Computed values

formula & symmetry & system & method & remark & effective mass of electrons [m0] & measured \\
\hline
LiSbZr2O6 & P4/mmm, #123 & - & mBJ & - & 0.66 & - \\
Al3PAsSb & Imm2, #44 & - & DFT-PBEsol & doubtful & 0.33 & - \\
Mg2TiGeO6 & R3 & - & DFT-PBE & - & 1.36 & - \\
HfGeSi2O8 & I-4m2, #119 & - & DFT-PBEsol & - & 0.37 & - \\
magnesium zinc aluminum oxide MgZnAl4O8 & Cm, #8 & +1.5% biaxial strain in the (001) plane & DFT-r2SCAN & - & 0.38 & - \\
MgZn3S2Se2 & P3m1, #156 & +2% uniaxial strain along [1-100] & optB88-vdW & - & 0.16 & - \\
Ge2SbScTe5 & P3m1, #156 & - & rev-vdW-DF2 & - & 0.25 & - \\
yttrium niobium oxide YNbO4 & P21, #4 & +2.25% uniaxial strain along [001], other dimensions held & DFT-r2SCAN & - & 1.93 & - \\
MgCd2HgTe4 & Cm & - & DFT-PBE & - & 0.06 & - \\
4H-ZnS & - & +1.5% biaxial strain in the (0001) plane & DFT (LDA) & - & 0.16 & unstrained ZnS (phase not stated): electron mass 0.28 m_e (at Γ) \\
magnesium zinc oxide MgZn3O4 & P3m1, #156 & - & WC & - & 0.20 & - \\
YSc2InN4 & I4/mmm & -1.6% uniaxial strain along [110] & DFT-PBE & - & 0.32 & - \\
Ga2SeS & - & 2D sheet, +2% uniaxial strain along a shortest lattice vector, other dimensions held & DFT-PBE & - & 0.19 & - \\
PbSbS2Br & C2/m, #12 & - & WC & - & 0.29 & - \\
defect chalcopyrite CdGa2Se4 & - & - & DFT-r2SCAN & - & 0.17 & electron mass 0.14 m_e (single crystal, 13 K, analysis of measured exciton spectra) \\
tungsten molybdenum sulfide WMo3S8 & Pmm2, #25 & -1.2% biaxial strain in the (010) plane & PBE+D3(BJ) & doubtful & 0.66 & - \\
indium gallium aluminum phosphide InGaAlP3 & P3m1, #156 & - & DFT-PBEsol & - & 0.12 & - \\
Y2NAs & P3m1, #156 & - & DFT-PBEsol & - & 0.30 & - \\
magnesium cadmium zinc oxide MgCdZnO3 & P3m1, #156 & - & DFT-PBE & - & 0.19 & - \\
yttrium scandium aluminum nitride YSc2Al2N5 & R3m, #160 & - & DFT-r2SCAN & - & 0.35 & - \\
WSeS & P-6m2 & -1.5% uniaxial strain along [11-20] & GFN1-xTB (tight binding) & doubtful & 0.79 & - \\
NiAs-type BaO & - & -2.4% uniaxial strain along [1-100] & DFT (LDA) & doubtful & 0.53 & unstrained BaO (phase not stated): electron mass 0.59 m_e (600 K, Hall mobility) \\
SnSiO4 & Cc, #9 & +1.2% uniaxial strain along [010] & DFT-PBEsol & - & 0.55 & - \\
Li2Cu2NCl & Immm, #71 & +0.5% biaxial strain in the (010) plane & DFT-PBEsol & doubtful & 0.43 & - \\